First-principles data

## BaSnZnSb2 in Cmc21, under an applied pressure of 1 GPa
HSE results
volume: 30.7 Å³ per atom

## niobium dioxyfluoride (NbO2F) in Cc
LDA results
remark: doubtful: it includes the strain energy of another functional's geometry
formation energy: -3.14 eV per atom

## B1 calcium oxide
HSE results
calculated band gap: 5.26 eV
experimental value: band gap = 7.0 eV

## Pb2CoZnO2Se2 in P3m1
HISS results
remark: not the ground state
net magnetic moment: 0.38 μB per atom